* AsO4Sc (space group P2_1/c): PET-OMAD-S (machine-learned potential) volume 10.6 Å³/atom
* Ba2HgIn (space group Fm-3m): hybrid DFT (HSE06) volume 38.3 Å³/atom
* FH6NSi (space group R3m): HSE06+D3 volume 10.2 Å³/atom
* Ga3S3SeTe2Tl3 (space group P31m): r2SCAN+D3(BJ) volume 27.8 Å³/atom
* InTi3 (space group P4/mmm): DFT (r2SCAN) volume 18.2 Å³/atom
* VAg4 (space group Fmmm): DFT (PBEsol) volume 15.9 Å³/atom
* HfMo3Ga2C2 (space group P3m1): r2SCAN+SOC volume 13.9 Å³/atom
* RuCu7 (space group Fm-3m): PET-OMat-S (machine-learned potential) volume 12.2 Å³/atom
* Ag4CaP2 (space group Cmmm), at 5 GPa: DFT (LDA) volume 16.5 Å³/atom
* CsCl-type BaTe, at 1.5 GPa: PBEsol+D3(BJ) volume 33.7 Å³/atom; vs lab value: BaTe (Fm-3m) at ambient pressure: volume 42.62 Å³/atom (diffraction)
* BN4PSi (space group R3), +4.5% biaxial strain in the (10-10) plane: r2SCAN+D4 volume 12.5 Å³/atom
* AlVO4 (space group F-43m), -2% biaxial strain in the (001) plane: DFT (LDA) volume 20.4 Å³/atom
* Rh2RuTa (space group P4/mmm): BEEF-vdW volume 14.9 Å³/atom
* wurtzite BeO (space group P63mc), -0.75% biaxial strain in the (11-20) plane: Tersoff (force field) volume 7.3 Å³/atom; vs lab value: unstrained BeO (P63mc): volume 6.90 Å³/atom (diffraction)
* Ru2W (space group P-1): r2SCAN+SOC volume 14.5 Å³/atom
* ordered PdIn0.5Ga0.5 (space group Fm-3m): rev-vdW-DF2 volume 16.6 Å³/atom
* NbNi2Si2 (space group I4/mmm): mBEEF volume 12.5 Å³/atom
* Mo, -3% uniaxial strain along [001]: DFT (r2SCAN) volume 15.4 Å³/atom; vs lab value: unstrained Mo (Im-3m): volume 15.59 Å³/atom (diffraction)
* TiAuAl (space group F-43m): DFT (PBEsol) volume 18.3 Å³/atom
* CuHgNaS4Si (space group I-4): hybrid DFT (HSE06) volume 21.7 Å³/atom
* OSc6 (space group P-31m), -1.5% uniaxial strain along [0001]: SevenNet-l3i5 (machine-learned potential) volume 20.2 Å³/atom
* MoNiPtTi (space group Pmmm): hybrid DFT (HSE06) volume 13.9 Å³/atom
* rocksalt OSr (space group Fm-3m), +2.25% uniaxial strain along [001]: DFT (LDA) volume 16.4 Å³/atom; vs lab value: unstrained OSr (Fm-3m): volume 14.99 Å³/atom (diffraction)
* Cl3Ga (space group P-1): DFT (LDA) volume 26.3 Å³/atom; vs lab value: Cl3Ga (C2/m): volume 29.31 Å³/atom (diffraction)